DFT results

As measured, PtS2 (P-3m1) has a highest zone-centre phonon of 343 cm⁻¹ (film, Raman). With PBE+D3(BJ), we obtain for trigonal PtS2 (P-3m1) (remark: without LO-TO splitting) a highest phonon wavenumber at q = 0 (without LO–TO splitting) of 332 1/cm.

With SevenNet-l3i5 (machine-learned potential), we obtain for orthorhombic CoHf2Ni3Si4 (C222) (remark: without LO-TO splitting) a highest phonon wavenumber at q = 0 (without LO–TO splitting) of 496 1/cm.

With PBE, we obtain for KO3Br (R3m) (-3% biaxial strain in the (0001) plane) (remark: without LO-TO splitting) a highest phonon wavenumber at q = 0 (without LO–TO splitting) of 763 1/cm.

Calculations on orthorhombic ordered Sn0.125Si0.375Ge0.5 (Pmm2) with r2SCAN (remark: without LO-TO splitting) yield a highest phonon wavenumber at q = 0 (without LO–TO splitting) of 408 1/cm.